Computed values

When Pd in R-3m, rhombohedral is calculated with SG4, the density of electronic states g(E) within roughly 0.2 eV on either side of the Fermi level is 2.248 states/eV per atom, the average Fermi velocity is 2.352 10⁵ m/s, the direction-averaged Drude plasma frequency is 6.050 eV, the basal-plane Drude plasma energy ħω_p is 6.564 eV, the c-axis unscreened plasma energy is 4.860 eV and the ρ × λ (directional average) is 4.634 10⁻¹⁶ Ω m². In the lab, Pd (Fm-3m) shows a plasma energy of 6.5 eV (crystalline, Drude fit) and a plasma energy of 5.46 eV (Drude fit by eye to infrared optical constants).
When RbMgSbI6 in P312, trigonal is calculated with hybrid DFT (HSE06), the electron effective mass is 1.29 m0.
When SrTeF6 in C2/m, monoclinic is calculated with rev-vdW-DF2 (remark: doubtful), the orientationally averaged effective hole mass (harmonic average) is 1.319 m0.
When B2Al2P3Sb in R3m, rhombohedral is calculated with DFT (LDA), the average volume per atom is 16 Å^3/atom.
When Mn2WSi in Ama2, orthorhombic is calculated with DFT (PBEsol), the E_f is -0.2 eV atom⁻¹.
We ran PET-OMat-S+D3(BJ) (machine-learned potential) on In2Al4Se5S in Cm and found that its arithmetic mean of the Voigt and Reuss shear moduli is 14.24 GPa, its E_Hill is 35.67 GPa, its highest phonon frequency at q = 0 for the cell used in the calculation is 435.7 cm^-1, its alloy formation enthalpy from the C2/m parent compounds InAl2S3 and InAl2Se3 is -4.230 meV per atom and its VRH Poisson's ratio is 0.253.
We ran vdW-DF2 on BaAgP in I4_1md, tetragonal and found that its E_f is -0.8 eV atom⁻¹.
We ran hybrid DFT (HSE06) on ScGe2SbSe5 in Cm, monoclinic and found that its E_f is -0.7 eV atom⁻¹.
We ran DFT (r2SCAN) on TaMo2W3 in P4/mmm, tetragonal and found that its E_f is -0.1 eV atom⁻¹.
When ScGa2AlN4 in P2/m, monoclinic (constrained to the ScIn2AlN4 lattice) is calculated with DFT (r2SCAN), the calculated min. direct gap is 1.435 eV.
When Ti2AlC MAX phase in P63/mmc is calculated with DFT (PBEsol), the phonon contribution to the basal-plane electrical resistivity at 300 K is 8.359 μΩ cm, the phonon-limited electrical resistivity ρc at 300 K is 34.02 μΩ cm, the λep is 0.151 and the 300 K electron mean free path is 15.94 nm. Measurements on Ti2AlC (P63/mmc) find a resistivity of 22.7 μΩ cm (ceramic) and a resistivity of 40 μΩ cm (ceramic).
We ran vdW-DF3-opt2 on Ba2ReH7 in Cm, monoclinic (-1.6% (001) biaxial strain) and found that its strain energy is 1.785 meV per atom and its mean biaxial stress (tension positive) is -1.222 GPa.
When ErHBr2 in P6_3/mmc, hexagonal is calculated with MACE-MPA-0 (machine-learned potential) (remark: doubtful: it includes the strain energy of another functional's geometry), the E_f is -1.7 eV atom⁻¹.
When Pt2CuAl in I4/mmm, tetragonal is calculated with hybrid DFT (HSE06), the average volume per atom is 14 Å^3/atom.
We ran LAK on PbFCl-type BiOBr (remark: doubtful: it includes the strain energy of another functional's geometry) and found that its E_f is -1.4 eV atom⁻¹. When BiOBr (P4/nmm) is measured, the formation enthalpy is -297 kJ/mol.
When Mo3GeSi2 in P4/mmm is calculated with PET-MAD-S 1.6 (machine-learned potential), the arithmetic mean of the Voigt and Reuss shear moduli is 63.58 GPa, the E_Hill is 172.2 GPa, the elastic constant C11 is 253.5 GPa, the elastic constant C12 is 133.4 GPa, the elastic constant C13 is 195.9 GPa and the elastic constant C33 is 238.4 GPa.
When delafossite CuAlO2 in R-3m, rhombohedral (+3% (10-10) biaxial strain) is calculated with PET-OMat-S+D3(BJ) (machine-learned potential), the average volume per atom is 10 Å^3/atom. Measurements on unstrained CuAlO2 (R-3m) find a volume of 10.04 Å³/atom (diffraction).
We ran hybrid DFT (HSE06) on AgSnGaF6 in P312 (-3% biaxial strain in the (11-20) plane, other dimensions held) and found that its calculated min. direct gap is 4.505 eV.
We ran DFT (PBEsol) on Ca3Al in Pm-3m, cubic (remark: doubtful) and found that its density of electronic states g(E) within roughly 0.2 eV on either side of the Fermi level is 1.414 states/eV per atom.
We ran DFT (r2SCAN) on SbRh3 in Pm-3m, cubic (-2.4% (001) biaxial strain) and found that its density of electronic states g(E) within roughly 0.2 eV on either side of the Fermi level is 0.496 states/eV per atom, its average Fermi velocity is 3.690 10⁵ m/s, its strain energy is 20.85 meV per atom and its mean biaxial stress (tension positive) is -9.505 GPa.
When La2AuAg3 in Pmm2, orthorhombic is calculated with BLYP, the average volume per atom is 27 Å^3/atom.
We ran HSE12s on Ti3Au2NiGaAl2 in Amm2 and found that its calculated electronic band gap is 0.0 eV.
When ZrIrCoAl in F-43m, cubic (+2.4% (001) biaxial strain) is calculated with vdW-DF-cx, the density of electronic states g(E) within roughly 0.2 eV on either side of the Fermi level is 0.447 states/eV per atom, the average Fermi velocity is 3.273 10⁵ m/s, the spin polarisation in the vicinity of the Fermi level is 38.81 %, the maximum local spin moment is 0.938 μB, the strain energy is 13.15 meV per atom and the mean biaxial stress (tension positive) is 5.910 GPa.
When Ca2AgCuS4 in C2/m is calculated with DFT (r2SCAN), the frequency of the lowest Γ-point optical mode (negative values denote imaginary frequencies) is 46.44 cm^-1.